DFT results

[mTASK] ScSeH (P6̄m2, hexagonal), same cell size and shape as ScSH: computed minimum direct energy gap = 1.743 eV
[HSE06] LiCuSc2Se4 (I-42m): computed minimum direct energy gap = 2.659 eV
[PBE0] TiAuAl intermetallic (F4̄3m, cubic), same cell size and shape as ZrAuAl: computed minimum direct energy gap = 2.023 eV
[DSH+SOC] magnesium cadmium zinc oxide (MgCdZn₂O₄) (R3m, rhombohedral): computed minimum direct energy gap = 2.952 eV
[GW (G0W0@HSE06)] InBa₂O₃Br (P4/nmm, tetragonal), (001) in-plane biaxial strain of +1%: computed minimum direct energy gap = 4.241 eV
[evGW@r²SCAN] HP-bismuth(III) oxide, (0001) in-plane biaxial strain of +1.6%: computed minimum direct energy gap = 2.612 eV [experiment: unstrained Bi2O3 (β, tetragonal, P-421c): band gap = 2.58 eV]
[PBEsol+D3(BJ)] sodium lithium magnesium selenide (NaLiMgSe₂) (P3m1, trigonal), same cell size and shape as NaLiMgS₂: computed minimum direct energy gap = 2.670 eV
[HSE06] lead bismuth vanadium oxide (PbBiVO₅) (P1̄, triclinic), -1.5% [001] uniaxial strain: computed minimum direct energy gap = 4.008 eV
[mBJ] lithium lanthanum aluminum oxide (Li₂LaAlO₄) (I4̄2m, tetragonal): computed minimum direct energy gap = 4.902 eV
[HSE06] CoSbS4 (C2/m): computed minimum direct energy gap = 1.582 eV
[HSE06] yttrium scandium indium nitride (YScIn₂N₄) (P4/mmm, tetragonal): computed minimum direct energy gap = 1.182 eV, arithmetic mean of the Voigt and Reuss shear moduli = 122.1 GPa, Young's modulus (Voigt–Reuss–Hill average) = 300.8 GPa, c11 = 325.3 GPa, c12 = 118.4 GPa, c13 = 120.4 GPa
[HSEsol] strontium yttrium copper sulfide (SrYCuS₃) (Cmcm, orthorhombic): computed minimum direct energy gap = 2.418 eV
[GW (G0W0@PBE)] Mg₄SeTe₃ (I4̄2m, tetragonal), (001) in-plane biaxial strain of -0.8%: computed minimum direct energy gap = 3.542 eV
[B3LYP] aluminum monoxycarbide (P4̄m2, tetragonal): computed minimum direct energy gap = 2.947 eV
[HSE06] Ca₃GeF₂ (Cmcm, orthorhombic), same cell size and shape as Ca₃SnF₂: computed minimum direct energy gap = 1.089 eV
[HSE06] In₅PAs₃Sb (Imm2, orthorhombic): computed minimum direct energy gap = 0.347 eV
[HSE06] KY2F7 (Cmmm): computed minimum direct energy gap = 8.654 eV
[HSE06] GeHfO₃ (R3m, rhombohedral): computed minimum direct energy gap = 4.777 eV
[PBEsol] AlSiCN (P3m1, trigonal), (112̄0) in-plane biaxial strain of -3%: computed minimum direct energy gap = 4.273 eV
[HSE06] ZnCdSe2 (Pmc21): computed minimum direct energy gap = 1.833 eV [experiment: ZnCdSe2 (alloy, F-43m): band gap = 2.1 eV (experimental value quoted from Adachi's 2009 compilation)]
[B3LYP] B₄PAsSb₂ (Amm2, orthorhombic): computed minimum direct energy gap = 2.029 eV
[DD-r²SCANH] Zn₂MgS₂Te (Imm2, orthorhombic), -1.6% [100] uniaxial strain: computed minimum direct energy gap = 2.619 eV
[rSCAN] niobium rhodium germanide (NbRhGe) (F4̄3m, cubic), +1% [110] uniaxial strain: computed minimum direct energy gap = 1.199 eV
[M11] GeSi2 (I-4m2): computed minimum direct energy gap = 5.170 eV
[DSH] beryllium cadmium zinc sulfide (BeCdZn₂S₄) (R3m, rhombohedral), (0001) in-plane biaxial strain of +3%: computed minimum direct energy gap = 3.512 eV
[evGW0@PBEsol] Al₄BAs₃Sb₂ (Cm, monoclinic): computed minimum direct energy gap = 1.406 eV
[MVS] copper zinc gallium telluride (CuZn₂GaTe₄) (I4̄2m, tetragonal), (100) in-plane biaxial strain of -0.8%: computed minimum direct energy gap = 2.058 eV
[HSE06] AlBN2 (Pmc21), +1% biaxial strain in the (001) plane, other dimensions held: computed minimum direct energy gap = 5.926 eV
[HSE06] In₄N₂PAs (I4̄, tetragonal), (001) in-plane biaxial strain of +3%: computed minimum direct energy gap = 0.172 eV, ΔE vs. the undeformed cell = 11.82 meV atom⁻¹, mean in-plane stress (negative in compression) = 2.960 GPa
[vdW-DF2] Ge₂BiNbO₆ (R3, rhombohedral): computed minimum direct energy gap = 2.629 eV
[HSE06] cadmium lead sulfide (Cd₄PbS₅) (R3m, rhombohedral), same cell size and shape as Cd₄HgS₅: computed minimum direct energy gap = 2.278 eV
[HSE06] hafnium mercury selenide (HfHgSe₂) (R3̄m, rhombohedral): computed minimum direct energy gap = 1.023 eV